Computed values

HgCd3S2Te2 (P3m1) | PET-OMat-S (machine-learned potential) | bulk modulus: 40 GPa
GaP | PBE+D3 | static permittivity: 13; vs measured: static permittivity = 11.1 (cubic)
SnPtS4, 2D form, +1% equibiaxial in-plane strain | HSE06 hybrid DFT | ionization energy: 6.9 eV
InP, +1% [111] uniaxial strain | PET-MAD-S 1.6+D3(BJ) (machine-learned potential) (remark: without LO-TO splitting) | top optical phonon: 296 cm-1; vs measured: unstrained InP (zinc blende, F-43m): highest zone-centre phonon = 305 cm⁻¹ (single crystal, 300 K, Raman scattering)
Mo3Fe3Sn2 (R-3m, no. 166) | MACE-MPA-0 (machine-learned potential) | bulk modulus: 182 GPa
hexagonal close-packed Mg, initial structure: hcp | DFT (PBE) | density of states within about 0.2 eV of the Fermi level: 0.422 states/eV per atom | shear modulus (Hill average): 21.72 GPa | Young's modulus (Hill average): 54.56 GPa | elastic constant C11: 64.71 GPa | elastic constant C12: 23.69 GPa | elastic constant C13: 22.01 GPa; vs measured: shear modulus = 17.3 GPa (single crystal, Hill average of measured single-crystal constants), Young's modulus = 44.1 GPa (298 K), C11 = 59.7 GPa (hcp, single crystal, 298 K), C12 = 26.24 GPa (single crystal, 298 K, adiabatic, ultrasonic pulse), C13 = 21.7 GPa (single crystal, 298 K, adiabatic, ultrasonic pulse)
VMn2 (P63/mmc) | TPSS (remark: doubtful: the average over energy may be far from the value at the Fermi level itself, and can even change the other way) | density of states within about 0.4 eV of the Fermi level: 1.456 states/eV per atom
GeSi2N4 (R3m, no. 160), under an applied pressure of 16 GPa | r2SCAN meta-GGA | calculated band gap: 3.4 eV
Sn2OF2 (C2/m, no. 12) | HSE06@PBE | calculated smallest direct gap: 3.381 eV
SrBiSbO6 (P312), at 10 GPa | DFT (PBEsol) | change in volume: -9.697 %
ordered W0.5Mo0.5O3, 2D form, +1.5% equibiaxial in-plane strain | DFT-LDA | energy relative to the unstrained cell: 6.142 meV/atom | mean in-plane stress, positive in tension: 3.548 N/m
GeSe, 2D form | DFT (PBEsol) | calculated band gap: 0.9 eV